Computed values

According to rev-vdW-DF2, Bi2Po2Te in R-3m has a volume of 36.3 Å³ per atom.
At the r²SCAN+rVV10 level, LiZnPS₄ (lithium zinc thiophosphate) in No. 82 shows a volume of 19.7 Å³ per atom. Experimentally, it has a volume of 20.96 Å³/atom (diffraction).
At the HSE06 hybrid DFT level, NaBeSb in No. 194 shows a volume of 23.1 Å³ per atom. Experimentally, it has a volume of 23.10 Å³/atom (diffraction).
According to r2SCAN meta-GGA, BaSnS₃ in No. 62 has a volume of 24.9 Å³ per atom.